Computed values

cubic Cs$_{2}$NaScI$_{6}$ [Fm$\bar{3}$m] | HSE06 | computed band gap 3.44 eV [expt.: optical gap = 3.1 eV (powder, diffuse reflectance)]
rhombohedral MnInO$_{3}$ [R3], at 4 GPa | PBE | computed band gap 0.26 eV
orthorhombic SnPb$_{2}$SiGe$_{4}$ [Amm2], +1.5% biaxial strain in the (010) plane, other dimensions held | PBE | computed band gap 0.00 eV
defect chalcopyrite HgGa2S4 [I-4], +1.5% biaxial strain in the (001) plane, other dimensions held | PBEsol | computed band gap 1.56 eV [expt.: unstrained HgGa2S4 (I-4): band gap = 2.84 eV]
hexagonal SrIn$_{2}$P$_{2}$ [P6$_{3}$/mmc], +3% uniaxial strain along [0001] | PBEsol | computed band gap 0.42 eV
ZrPtSi2 [Pmn21], +1.5% biaxial strain in the (001) plane | LDA | computed band gap 0.00 eV
monoclinic NbMo$_{3}$C$_{2}$N$_{2}$ [Pm] | r2SCAN | computed band gap 0.00 eV
rhombohedral RbO$_{3}$Cl [R3m], on the lattice of RbO3Br | GW (G0W0@PBE) | computed band gap 8.38 eV